Calculated properties

Within PBE+D3(BJ), the (11-20) surface of Mg3ZnS4 [P-6m2] (10.6 Å film) is found to have an E_vac − E_VBM of 5.76 eV.
The (001) surface of zinc tungstate [P2/c, no. 13] (10.0 Å film) was studied in LDA, where its E_vac − E_VBM equals 8.07 eV.
An atomically thin sheet of Zn2PBr was studied in revPBE+D3(BJ) (remark: doubtful), where its E_vac − E_VBM equals 4.16 eV.
Within PW91, an atomically thin sheet of arsenic triselenide [C2/m, no. 12] (2 layers) is found to have an E_vac − E_VBM of 5.18 eV.
The (11-20) surface of Mg4SeTe3 [P3m1, no. 156] (6.8 Å film) was studied in PBE, where its E_vac − E_VBM equals 5.78 eV.
The (11-20) surface of CdZnSe2 [P3m1] (6.2 Å film) was studied in r2SCAN, where its E_vac − E_VBM equals 6.10 eV.
In the lab, AlAs (F-43m) shows an ionisation energy of 6 eV. The (110) surface of zincblende aluminum arsenide (22.3 Å film) was studied in PBE+D3(BJ), where its E_vac − E_VBM equals 5.32 eV.
The (0001) surface of YbMg2Sb2 [P-3m1] (22.2 Å film) was studied in r2SCAN+D3(BJ) (remark: 4f levels left out), where its E_vac − E_VBM equals 3.90 eV.
Within PBE, the (010) surface of TiGeO4 [Cmmm, no. 65] (13.0 Å film) is found to have an E_vac − E_VBM of 7.75 eV.
An atomically thin sheet of WMo2S4TeSe was studied in PBE+rVV10L (remark: doubtful), where its E_vac − E_VBM equals 5.26 eV.
An atomically thin sheet of WMoTe4 [Cm, no. 8] (1 layer) was studied in revTPSS, where its E_vac − E_VBM equals 4.86 eV.
Within HSE06@PBE, the (11-20) surface of GaAlN2 [P3m1, no. 156] (6.3 Å film) is found to have an E_vac − E_VBM of 6.75 eV.
The (10-10) surface of wurtzite magnesium telluride [P6_3mc, no. 186] (12.0 Å film) was studied in PBE+D3(BJ), where its E_vac − E_VBM equals 5.82 eV.
A sheet of In4Ga2Se5S [Cm] (1 layer) was studied in LDA (remark: doubtful), where its E_vac − E_VBM equals 6.02 eV.
Within PBE, tellurium incorporated on the sulfur sublattice (Te(S)) (site 2 of 3) in a sheet of Ge2S3Se (1 in 18) (remark: doubtful) is found to have an E_vac − E_VBM of 5.95 eV.
The (11-20) surface of KNaI2 [R-3m, no. 166] (4.7 Å film) was studied in PBE+D4, where its E_vac − E_VBM equals 5.63 eV.
Measurements on GaSb (F-43m) find an ionisation energy of 4.76 eV. Within PBE+D3(BJ), the (11-20) surface of wurtzite GaSb [P63mc] (8.6 Å film) is found to have an E_vac − E_VBM of 4.62 eV.
The (010) surface of orthorhombic iron disulfide (5.4 Å film) was studied in HSE06 (remark: doubtful), where its E_vac − E_VBM equals 6.13 eV.
Experimentally, CdS (P63mc) has an ionisation energy of 7.26 eV (photoemission). Within PBE0@PBE, the (10-10) surface of wurtzite CdS [P63mc] (7.3 Å film) is found to have an E_vac − E_VBM of 7.00 eV.
Within HSE03, the (11-20) surface of InAlAsSb [R3m, no. 160] (6.6 Å film) is found to have an E_vac − E_VBM of 5.25 eV.
The (11-20) surface of In5Sb4Bi [R3m] (9.3 Å film) was studied in PBEsol, where its E_vac − E_VBM equals 4.48 eV.
An atomically thin sheet of Hf3ZrSe8 [P2/m, no. 10] (1 layer) was studied in HSE06, where its E_vac − E_VBM equals 5.99 eV.
Within PBE, the (11-20) surface of w-boron nitride (6.4 Å film) is found to have an E_vac − E_VBM of 6.47 eV.
Within PBE, the (100) surface of Si5C3Ge2 [C2, no. 5] (7.6 Å film) (remark: doubtful: the cells may differ in a second way, such as a distortion that only some of them made, so their differences needn't come from the stated change) is found to have an E_vac − E_VBM of 4.34 eV.
Within PBEsol, the (100) surface of InGa2Sb3 [I-4m2] (4.4 Å film) is found to have an E_vac − E_VBM of 4.77 eV.
The (010) surface of Ga3As2Sb [Imm2, no. 44] (12.5 Å film) was studied in HSE06+D3(BJ), where its E_vac − E_VBM equals 4.96 eV.
Within PBEsol, the (100) surface of HZO [Pmmn, no. 59] (5.4 Å film) is found to have an E_vac − E_VBM of 4.72 eV.
Within PBE, the (11-20) surface of Al2GaAs3 [P3m1, no. 156] (8.0 Å film) is found to have an E_vac − E_VBM of 5.27 eV.
A neutral sulfur-site vacancy (V(S)) in a sheet of WMo2S6 (36-atom cell) was studied in HSE06@PBE, where its E_vac − E_VBM equals 6.01 eV.
In experiments on ZnS (phase not stated), the ionisation energy is 7.5 eV (photothreshold). Within HSE06@PBE, the (10-10) surface of 6H-zinc sulfide (10.9 Å film) is found to have an E_vac − E_VBM of 5.88 eV.
The (100) surface of perovskite barium zirconium sulfide (14.2 Å film) was studied in PBEsol, where its E_vac − E_VBM equals 5.94 eV.
The (10-10) surface of SiSn [P63mc] (3.7 Å film, hydrogen-capped) was studied in r2SCAN, where its E_vac − E_VBM equals 5.03 eV.